Calculated properties

Rb2MgHF3 (100) in #71, 6.1 Å thick layer
functional: PBEsol
calculated band gap: 3.74 eV

MoIr5Al4 in P4/mmm
functional: PBEsol
lowest optical phonon at the zone centre (negative if imaginary): 63.63 cm⁻¹

niobium(IV) oxide (NbO2) in #14
functional: LDA
remark: doubtful: it includes the strain energy of another functional's geometry
formation energy: -2.98 eV/atom
experiment: NbO2 (I41/a): formation enthalpy -2.747 eV/atom (298 K)

NbVMn2 in #123
functional: SevenNet-0 (machine-learned potential)
volume: 12.9 Å³/atom

Ca5Ga2Al in #69, Zn_Ga defect, 1-in-8 replacement
functional: HSE12s
density of states within about 0.4 eV of the Fermi level: 0.623 states/eV per atom

Heusler NbNi2Sn (110), 8.7 Å thick layer
functional: HSE12s
calculated band gap: 0.00 eV
experiment: bulk NbNi2Sn (Fm-3m): band gap 0 eV (a metal, no gap)

cubic calcium zirconium hexafluoride
functional: SevenNet-l3i5 (machine-learned potential)
formation energy: -3.87 eV/atom

Pd10ZnAg in #12
functional: HISS
calculated band gap: 0.00 eV

CsK4H5 in #12
functional: PBEsol
shear modulus (Hill average): 9.80 GPa
Young's modulus (Hill average): 23.55 GPa
Poisson's ratio (Hill average): 0.202
longitudinal speed of sound in a polycrystal: 3.571 km/s
transverse speed of sound in a polycrystal: 2.183 km/s

YAgS2 in #156
functional: HSE06
volume: 23.5 Å³/atom

SrCuO2 (100) in #63, 7.2 Å thick layer
functional: r2SCAN
density of states within about 0.2 eV of the Fermi level: 0.267 states/eV per atom

Ba3Sc2Bi4 in C2/m, (010) surface, 9.9 Å film
functional: HISS
calculated smallest direct gap: 0.685 eV

lead hexafluorozirconate (PbZrF6), (110) surface slab, ~9 Å thick, outermost F replaced by Br
functional: HSE06
calculated band gap: 4.62 eV

YbNiGa (001) in #62, 7.3 Å thick layer
functional: r2SCAN
remark: doubtful
density of states within about 0.2 eV of the Fermi level: 1.861 states/eV per atom

Hf2N2O in P21/m, Se substituting for N (4-fold site), 1 in 16
functional: r2SCAN+rVV10
calculated widest gap near the Fermi level: 1.427 eV
calculated gap between filled and empty levels: 0.000 eV

Cu2HfSSe2 (001) in #12, 13.3 Å thick layer
functional: PBEsol
surface energy: 0.44 J/m2

keatite (silicon(IV) oxide), Pd_Si defect (site 1 of 2), 1-in-12 replacement
functional: LDA
calculated widest gap near the Fermi level: 2.406 eV
calculated gap between filled and empty levels: 0.131 eV
experiment: undoped SiO2 (quartz, P3121): band gap 9.0 eV (approximate)

TiNbWAl (110) in #99, 6.9 Å thick layer
functional: PBEsol
density of states within about 0.2 eV of the Fermi level: 1.057 states/eV per atom

TiTaMoRu in #216, W_Mo defect, 1-in-8 replacement
functional: HSEsol
density of states within about 0.4 eV of the Fermi level: 0.578 states/eV per atom

scandium orthotantalate (ScTaO4) in #10, nanosheet, 1L
functional: PBEsol
ionization energy: 8.18 eV

D022 WNi3, neutral v_Ni defect (site 1 of 2), W-rich limit, 36-atom supercell
functional: r2SCAN
formation energy: 1.67 eV

tetragonal yttrium orthoniobate, Te_Nb defect, 1-in-10 replacement
functional: MS0
remark: doubtful: it includes the strain energy of another functional's geometry
substitution energy: 7.48 eV

CrNiP in #189, As_P defect (9-fold site), 1-in-9 replacement
functional: r2SCAN
density of states within about 0.4 eV of the Fermi level: 0.429 states/eV per atom
spin polarisation near the Fermi level: 33.70 %
net spin moment of the cell: 27.4 μB
largest spin moment on one atom: 3.093 μB

Cs6Pt3CP5 in P1, far pair
functional: WC
calculated widest gap near the Fermi level: 0.357 eV
calculated gap between filled and empty levels: 0.357 eV